When PbSnO2 (P4mm) (-1% uniaxial strain along [001]) is calculated with PBE+D3(BJ), the volume is 19 Å³/atom. When rhombohedral AsCHf2Zr (#160) is calculated with r2SCAN meta-GGA, the volume is 18 Å³/atom. When hexagonal C3Ge (#187) is calculated with PBE+D3(BJ) (remark: doubtful), the volume is 13 Å³/atom. We ran DFT (PBE) on alpha-Pt2Si ((001) biaxial strain, ε = +1%) and found that its volume is 16 Å³/atom. As measured, unstrained Pt2Si (I4/mmm) has a volume of 15.49 Å³/atom (diffraction).